Simulation summary

| formula | symmetry | system | method | remark | computed E_g (direct) [eV] | expt. |
|---|---|---|---|---|---|---|
| SiGe | Pmma | (001) surface, 16.8 Å film, hydrogen-capped | DFT (PBE) | - | 0.841 | - |
| chalcopyrite InCuS₂(110) slab | I4̄2d | 7.9 Å film | HSE06 hybrid DFT | - | 1.671 | bulk InCuS2 (chalcopyrite, I-42d): band gap 1.55 eV (single crystal, 4.2 K, photoluminescence) |
| GeBiSbSe4 | R3m | - | HSE06 hybrid DFT | doubtful: the step to a band edge, which was taken from another method's bands, may not hold here | 0.297 | - |
| MgGeP₂ | Pna2₁ | - | HSE06 hybrid DFT | - | 2.432 | MgGeP2 (sphalerite, F-43m): band gap 2.0 eV |
| BiSeI(010) slab | Pnma | 8.5 Å film | DFT (PBEsol) | - | 1.773 | BiSeI (Pnma): smallest direct gap 1.39 eV (film, room-temperature photoluminescence peak) |
| Si(001) slab | - | 17.8 Å film, hydrogen-capped | r2SCAN meta-GGA | - | 1.124 | bulk Si (Fd-3m): smallest direct gap 3.4 eV (298 K, at Γ) |
| Ba2AgSb | Fm-3m | (110) surface, 11.6 Å film | HSE06@PBE | - | 0.703 | - |
| YPtSb | F-43m | (110) surface, 4.6 Å film | HSE06 hybrid DFT | - | 0.526 | bulk YPtSb (F-43m): band gap 0.16 eV (high-temperature resistivity) |